Calculated properties

| Formula | Symmetry | System | Functional | Remark | V/N [Å³/atom] | experimental value |
|---|---|---|---|---|---|---|
| Ga2IrO6 | Pnnm | - | r²SCAN | - | 10.8 | - |
| L12 Ir3Ta | Pm-3m | - | r2SCAN+D3(BJ) | - | 14.7 | volume = 14.67 Å³/atom (diffraction) |
| C26H26Br2N2S3 | P-1 | - | rVV10 | - | 10.6 | volume = 11.26 Å³/atom (298 K, diffraction) |
| NiMoB2 | Pnma | - | SevenNet-l3i5 (machine-learned potential) | doubtful: it relaxed to a cell whose proportions differ from the given one's by over 8% | 9.4 | - |
| Ir2GeB2 | I4/mmm | - | r²SCAN | - | 11.7 | - |
| BaAlSiF | P4/nmm | - | SCAN+rVV10 | - | 21.5 | - |
| AlB2-type tantalum diboride | - | - | GGA-PBEsol | - | 9.0 | volume = 8.81 Å³/atom (diffraction) |
| GdSH | P4/nmm | - | BEEF-vdW | - | 16.2 | - |
| HfZr2Pt4Ge4 | Immm | - | HSE | - | 17.0 | - |
| C3H6N8 | P-1 | +2% equibiaxial strain in (001) | r2SCAN+D4 | - | 8.6 | unstrained C3H6N8 (P-1): volume = 8.57 Å³/atom (150 K, diffraction) |
| CdZn3Pt4Hf4 | P-1 | +1.2% equibiaxial strain in (010) | GGA-PBEsol | - | 17.4 | - |
| Ni5Co4Mo3 | P4/mmm | -1.5% axial strain in the [110] direction | r²SCAN | - | 11.4 | - |
| WNb6TaC4 | P3m1 | P = 8 GPa | PET-OMat-S (machine-learned potential) | - | 13.6 | - |
| MnNbSb | P4/nmm | - | N12 | - | 16.6 | - |
| AlIn2TeSe2 | Cm | -2% equibiaxial strain in (001) | r2SCAN+D3(BJ) | - | 29.2 | - |
| Ga4Cu2La3 | C2/m | - | r²SCAN | - | 22.4 | - |